DFT results

Formula & Space group & Case & Theory & Remark & Result & experiment \\
\hline
WC-type MoP & - & biaxially strained by +1.2% in the (0001) plane & PBE & - & a-axis lattice constant 3.278 Å; unit-cell parameter c 3.170 Å; mass density 7.142 g/cm^3; avg. NN distance rNN 2.469 Å; shortest P nearest-neighbour distance 2.469 Å; longest P bond length in the first coordination shell 2.469 Å & unstrained MoP (P-6m2): density 7.34 g/cm³; unstrained MoP (hexagonal, P-6m2): a = 3.222, c = 3.191 Å \\
monoclinic CoGe & C2/m & - & PBE & - & a-axis lattice constant 11.71 Å; b lattice parameter 3.759 Å; unit-cell parameter c 4.929 Å; mass density 8.161 g/cm^3; avg. NN distance rNN 2.397 Å; angle between the a and c axes of the conventional cell 99.36 degrees & a = 11.65, b = 3.807, c = 4.945 Å (on the paper's own axes), density 8.24 g/cm³ (Ni3Sn4 type, pycnometric) \\
GdZnPO & R-3m & - & PBEsol & - & a-axis lattice constant 3.881 Å; unit-cell parameter c 30.18 Å; mass density 6.824 g/cm^3; avg. NN distance rNN 2.320 Å; shortest P nearest-neighbour distance 2.363 Å; longest P bond length in the first coordination shell 2.520 Å & a = 3.918, c = 30.531 Å (single crystal, 300 K, single-crystal X-ray diffraction) \\
Ag4Fe2O5 & Fddd & - & PBE+U & - & a-axis lattice constant 5.910 Å; b lattice parameter 9.122 Å; unit-cell parameter c 22.57 Å & - \\
Zr5Ge3 & P63/mcm & +1% uniaxial strain along [0001] & PBEsol & - & a-axis lattice constant 8.004 Å; unit-cell parameter c 5.607 Å; mass density 7.195 g/cm^3; avg. NN distance rNN 2.753 Å; shortest Ge nearest-neighbour distance 2.736 Å; longest Ge bond length in the first coordination shell 3.322 Å & unstrained Zr5Ge3 (D8_8, P63/mcm): a = 8.01 Å; unstrained Zr5Ge3 (Mn5Si3 type, P63/mcm): density 7.29 g/cm³ (x-ray density) \\
FeBN2 & P-6m2 & - & rev-vdW-DF2 & - & a-axis lattice constant 2.822 Å; mass density 3.681 g/cm^3; avg. NN distance rNN 1.630 Å & - \\
ordered Zr0.25Ti0.75Si & Pm & biaxially strained by -0.5% in the (001) plane & r2SCAN & - & a-axis lattice constant 5.059 Å; b lattice parameter 3.656 Å; unit-cell parameter c 6.681 Å; mass density 4.665 g/cm^3; avg. NN distance rNN 2.500 Å; shortest Ti nearest-neighbour distance 2.562 Å & - \\
Pd2Ni2GeSi3 & Pm & -1.5% biaxial strain in the (001) plane & PBEsol & - & a-axis lattice constant 5.320 Å; b lattice parameter 3.369 Å; unit-cell parameter c 5.994 Å; mass density 7.529 g/cm^3; avg. NN distance rNN 2.344 Å; shortest Pd nearest-neighbour distance 2.320 Å & - \\
RuNiSi2 & P21 & - & PBEsol & - & a-axis lattice constant 4.557 Å; b lattice parameter 4.600 Å; unit-cell parameter c 4.558 Å; mass density 7.505 g/cm^3; avg. NN distance rNN 2.366 Å; angle between the a and c axes of the conventional cell 90.01 degrees & - \\
CuInI4 & R-3m & - & PBEsol & - & a-axis lattice constant 5.544 Å; unit-cell parameter c 22.56 Å; mass density 5.690 g/cm^3; avg. NN distance rNN 2.884 Å & - \\
BaCaOSe & P4/mmm & under 1.5 GPa & PBE & - & a-axis lattice constant 3.971 Å; unit-cell parameter c 6.299 Å; mass density 4.553 g/cm^3; avg. NN distance rNN 2.808 Å; shortest Ca nearest-neighbour distance 2.808 Å; longest Ca bond length in the first coordination shell 3.150 Å & - \\
Sr2RuSnO6 & I4/m & ε_[001] = -0.5%, uniaxial & PBEsol & - & a-axis lattice constant 5.589 Å; unit-cell parameter c 8.066 Å; mass density 6.472 g/cm^3; avg. NN distance rNN 2.103 Å; shortest Sn nearest-neighbour distance 2.049 Å; longest Sn bond length in the first coordination shell 2.062 Å & - \\
CrFeNb2O8 & Imm2 & - & PBE+U & - & a-axis lattice constant 6.711 Å; b lattice parameter 6.715 Å; unit-cell parameter c 6.136 Å & - \\
MgZn5O6 & P3m1 & biaxially strained by +1% in the (0001) plane & PBEsol & - & a-axis lattice constant 3.279 Å; unit-cell parameter c 15.43 Å; mass density 5.169 g/cm^3; avg. NN distance rNN 1.981 Å; shortest O nearest-neighbour distance 1.971 Å; longest O bond length in the first coordination shell 1.991 Å & - \\
MnFeNi & Imm2 & - & PBEsol & doubtful & a-axis lattice constant 2.411 Å; b lattice parameter 3.462 Å; unit-cell parameter c 7.279 Å; mass density 9.264 g/cm^3; avg. NN distance rNN 2.399 Å; shortest Mn nearest-neighbour distance 2.396 Å & - \\
ZnSiO3 & Cm & ε_[001] = +1%, uniaxial & PBEsol & - & a-axis lattice constant 11.89 Å; b lattice parameter 2.806 Å; unit-cell parameter c 6.258 Å; mass density 4.727 g/cm^3; avg. NN distance rNN 1.738 Å; shortest Si nearest-neighbour distance 1.610 Å & unstrained ZnSiO3 (ilmenite, R-3): density 5.253 g/cm³ (X-ray density, powder X-ray diffraction) \\